Calculations on KScS2 (R-3m) with PBEsol yield a V/N of 22.3 Å³/atom. When it is measured, the volume is 22.76 Å³/atom (292 K, diffraction). Calculations on neutral antisite Fe on the Rh sublattice (site 2 of 5) in VFeRh₁₄ (P4/mmm, tetragonal) (32 atoms per supercell) with PBEsol yield a N(E) within ~0.4 eV of EF of 1.138 states/eV per atom, a spin polarization P close to the Fermi level of 3.92 %, a total spin magnetic moment of the cell of 9.453 μB and a largest single-site spin moment (m_max) of 3.022 μB. Calculations on NaLiTiF₆ (P312, trigonal) with PBEsol (remark: doubtful) yield a hole effective mass (harmonic mean over directions) of 2.450 m_0. Calculations on a Ca dopant on an Y site in YRhPtSi₂ (Cmme, orthorhombic) (site fraction 1/6) with r²SCAN yield a unit-cell edge length a of 5.813 Å, a b of 5.813 Å, a lattice parameter c of 9.921 Å, an average nearest-neighbor distance at the 16-coordinate dopant site of 3.190 Å and a change in cell volume per atom of 0.194 %. Calculations on the (10-10) surface plane of ordered YPt₂In₀.₅Ga₀.₅ (P-3m1, trigonal) (film 7.7 angstroms in thickness) with v2-sregTM (remark: doubtful) yield a N(E) within ~0.2 eV of EF of 0.466 states/eV per atom. With optB86b-vdW, we obtain for neutral antisite As on the Sb sublattice in ordered AlP₀.₄As₀.₂Sb₀.₄ (Imm2, orthorhombic) (vs. pure elements, 70 atoms/cell) (remark: doubtful: it includes the strain energy of another functional's geometry) a formation enthalpy of -0.82 eV. With PBEsol, we obtain for the (10-10) surface plane of GdCuIn (P-62m, hexagonal) (film 12.8 angstroms in thickness) a net magnetic moment μ of 2.43 μB per atom. With PBEsol, we obtain for the (11-20) surface plane of ordered Cs₀.₅Rb₀.₅LaO₂ (P-6m2, hexagonal) (film 9.3 angstroms in thickness) a computed VBM–CBM gap of 1.72 eV. With r²SCAN, we obtain for a Ti dopant on a Mo site in ZrNbMoN₃ (P-3m1, trigonal) (site fraction 1/8) a unit-cell edge length a of 2.998 Å, a lattice parameter c of 16.68 Å, an average nearest-neighbor distance at the 6-coordinate dopant site of 2.171 Å and a change in cell volume per atom of -0.317 %. Calculations on the (10-11) surface of D019 WIr3 (P63/mmc) (6.4 Å film) with PBEsol yield a surface energy σ of 3.65 J/m². Calculations on the (001) surface plane of pyrite-type SiN₂ (film 11.1 angstroms in thickness) with HSE06 yield a surface energy σ of 2.48 J/m². Calculations on the (100) surface plane of ordered Ba₀.₅Ca₀.₅ (P4/nmm, tetragonal) (film 11.7 angstroms in thickness) with HSE06 yield a work function Φ of 2.50 eV. With LDA, we obtain for V₇Ir (Im-3m, cubic) a N(E) within ~0.4 eV of EF of 1.191 states/eV per atom. Calculations on ordered Mg₀.₂Cd₀.₄Zn₀.₄S (Imm2, orthorhombic) with r²SCAN yield a V/N of 22.4 Å³/atom. With PBEsol+DMFT, we obtain for Ti₄C₃O (Cmmm, orthorhombic) a largest local d moment surviving at long times in the paramagnet of 0.032 μB and a max. instantaneous d moment of 1.500 μB. With LDA, we obtain for the (110) surface plane of ZrNb₄Mn₅ (P4/mmm, tetragonal) (film 4.3 angstroms in thickness) (remark: doubtful: it includes the strain energy of another functional's geometry) a surface energy σ of 2.81 J/m². Calculations on a Hf dopant on a W site in WAl₅ (P6₃22, hexagonal) (site fraction 1/6) with PBEsol yield a substitution energy E_sub of -0.02 eV. With r²SCAN, we obtain for a Pd dopant on a Ni site in L10 NiCu (site fraction 1/16) a N(E) within ~0.4 eV of EF of 1.387 states/eV per atom. With PET-OMAD-S (machine-learned potential), we obtain for a neutral Sn interstitial in Ag₂SnTe₃ (Cc, monoclinic) (vs. pure elements, 36 atoms/cell) a formation enthalpy of 0.42 eV. With HSE06, we obtain for a neutral vacant As site in CaAsP₂ (P-1, triclinic) (vs. pure elements, 32 atoms/cell) (remark: doubtful: it includes the strain energy of another functional's geometry) a formation enthalpy of 1.39 eV. Calculations on a Pb dopant on a Ga site in a sheet of ordered In₀.₅Ga₀.₅S₀.₅Se₀.₅ (site fraction 1/9) with HSE03 yield a computed largest energy gap near the Fermi level of 0.630 eV, a computed E_gap (HOMO-LUMO) of 0.436 eV, a total spin magnetic moment of the cell of 1 μB and a largest single-site spin moment (m_max) of 0.129 μB. Calculations on a sheet of PbZnTe2 (R3m) (3 layers) with SCAN (remark: doubtful) yield a valence band maximum below the vacuum level of 5.50 eV. Calculations on Co₂Ni₂InSnSb₂ (Pmm2, orthorhombic) with vdW-DF-cx yield a V/N of 17.0 Å³/atom. With LDA, we obtain for the (001) surface plane of YZr₂N₃ (I4/mmm, tetragonal) (film 20.9 angstroms in thickness) a work function Φ of 2.77 eV. With PBEsol, we obtain for the (100) surface plane of BaTiNiAs₂ (I-4m2, tetragonal) (film 8.0 angstroms in thickness) a largest single-site spin moment (m_max) of 0.412 μB. Calculations on Ru₂Co₃Ni₉Zn₂ (Fmm2, orthorhombic) with r²SCAN (remark: doubtful: it includes the strain energy of another functional's geometry) yield a formation energy from the elements of 0.02 eV per atom. With vdW-DF-cx, we obtain for a N dopant on an O site (site 6 of 8) in Ga₃AlSiO₈ (Cm, monoclinic) (site fraction 1/16) a computed E_gap (HOMO-LUMO) of 0.654 eV. Calculations on the (110) surface plane of Ta₄Mo₅ (I4/mmm, tetragonal) (film 13.6 angstroms in thickness) with HSE06 yield a N(E) within ~0.2 eV of EF of 0.655 states/eV per atom. With HSE06, we obtain for V substituting for Cd (site 1 of 2) in Mg2Cd3Te5 (Cm) (1 in 9) a unit-cell edge length a of 7.956 Å, a b of 22.96 Å, a lattice parameter c of 4.614 Å, an average nearest-neighbor distance at the 4-coordinate dopant site of 2.784 Å and a change in cell volume per atom of -0.447 %. With HSE12, we obtain for the (010) surface plane of PdSe₂ (Pa-3, cubic) (film 15.0 angstroms in thickness) (remark: doubtful: it includes the strain energy of another functional's geometry) a surface energy σ of -0.07 J/m². With HSE06, we obtain for Pb substituting for Si in MgCu2SiS4 (Pmn21) (1 in 4) a substitution energy E_sub of 2.40 eV. With WC, we obtain for a neutral H interstitial in Au₂Bi₃ (P6₃/mmc, hexagonal) (30-atom cell, Au-rich growth conditions) (remark: doubtful: it includes the strain energy of another functional's geometry) a formation enthalpy of 0.63 eV.